Simulation summary

MgHf2O5 in Cmcm, at 5 GPa
functional: PBEsol
unit-cell parameter a: 3.904 angstrom
lattice constant b: 10.17 angstrom
unit-cell parameter c: 10.23 angstrom
density ρ: 7.549 g/cc
mean nearest-neighbor separation: 1.993 angstrom

HfZr3O8 (hafnium zirconium oxide) in Pmm2, no. 25
functional: PBE0
computed E_gap: 6.68 eV

Mg4Zn3O7 (magnesium zinc oxide) in R-3m, no. 166, uniaxial strain ∥ [0001]: +2.25%
functional: rigid-ion Morse (force field)
E_strain: 4.122 meV per atom
tension-positive uniaxial stress: 6.362 GPa

CoCl2 (cobalt chloride), 2D form, both in-plane lattice constants changed by +3.6%
functional: MACE-MPA-0 (machine-learned potential)
E_strain: 15.95 meV per atom
avg. in-plane σ_2D (tension > 0): 1.871 N/m

HfSnS2Se2 in Pm, no. 6, 1 GPa
functional: PBE+D3(BJ)
cell volume per atom: 23.1 Å3/atom

B1 LiCl
functional: PBEsol
computed direct band gap: 6.365 eV
lab value: band gap 9.4 eV

MoCoSi4 in R-3m
functional: PET-OMat-S (machine-learned potential)
second-order elastic constant C44: 116.2 GPa

VMoN2 in P-3m1, -3% biaxial strain in the (0001) plane
functional: PBEsol
electronic density of states near the Fermi level (within about 0.2 eV): 0.430 states/eV per atom
average electron speed at the Fermi level: 5.474 10⁵ m/s
E_strain: 40.62 meV per atom
direction-averaged in-plane stress σ_ip (positive for tension): -25.32 GPa

KMnI3 (potassium manganese iodide) in P6_3/mmc, no. 194
functional: TPSS
computed direct band gap: 2.363 eV

HfNbC2 (hafnium niobium carbide) in P4/mmm, no. 123
functional: MACE-MPA-0 (machine-learned potential)
remark: without LO-TO splitting
top zone-centre optical mode: 589 cm^-1

Zn2SeTe in R-3m, no. 166
functional: r2SCAN
electronic density of states near the Fermi level (within about 0.2 eV): 0.272 states/eV per atom
average electron speed at the Fermi level: 5.826 10⁵ m/s

CuCoOSe in R3m
functional: PBE
heat of formation: -0.33 eV/atom

Sc2TiAlO6 (scandium titanium aluminum oxide) in P4/mmm, no. 123
functional: SevenNet-l3i5 (machine-learned potential)
remark: without LO-TO splitting
top zone-centre optical mode: 833 cm^-1

In2Ga5N7 (indium gallium nitride) in I-4m2, no. 119, ε_biax = -1.6% in the (001) plane
functional: PBEsol
E_strain: 4.610 meV per atom
direction-averaged in-plane stress σ_ip (positive for tension): -3.668 GPa

PbSnCl4 (lead tin chloride) in R-3m, no. 166, ε_biax = -2.4% in the (11-20) plane
functional: PBE
cell volume per atom: 28.2 Å3/atom

ZrNiSi2 (zirconium nickel silicide) in Pmn2_1, no. 31, ε_biax = +0.8% in the (001) plane
functional: PBE
unit-cell parameter a: 3.908 angstrom
lattice constant b: 5.761 angstrom
unit-cell parameter c: 5.194 angstrom
density ρ: 5.853 g/cc
mean nearest-neighbor separation: 2.476 angstrom
shortest Si–neighbor distance in the first coordination shell: 2.383 angstrom

GeSiO2S2 in C2, no. 5
functional: SevenNet-l3i5 (machine-learned potential)
G_Hill: 21.61 GPa
Hill Young's modulus E_H: 52.42 GPa

AlB4P5 in Fmm2
functional: LDA
computed direct band gap: 0.517 eV

intermetallic MnPtPdNi in Pmmm, no. 47
functional: optB86b-vdW
electronic density of states near the Fermi level (within about 0.2 eV): 0.942 states/eV per atom
average electron speed at the Fermi level: 3.098 10⁵ m/s
degree of spin polarisation around E_F: 0.29 %
maximum atom-resolved spin moment: 3.552 μB

intermetallic CoPdNi6 in P4/mmm, no. 123
functional: PBEsol
cell volume per atom: 11.0 Å3/atom

WC-type VN in P-6m2, no. 187
functional: PBE
second-order elastic constant C33: 890.3 GPa
second-order elastic constant C44: 267.2 GPa

WMo3Te8 (tungsten molybdenum telluride) in Pmm2, no. 25
functional: r2SCAN
remark: doubtful
hole effective mass (harmonic mean over directions): 1.364 m_0

Cu2InGaO4 (copper indium gallium oxide) in P-3m1, no. 164, ε_biax = +0.8% in the (10-10) plane
functional: HSE03
computed direct band gap: 2.440 eV

MnNbAs2 (manganese niobium arsenide) in P-3m1, no. 164, ε_biax = -1% in the (0001) plane
functional: PBEsol
magnetization M: 0.51 μ_B/atom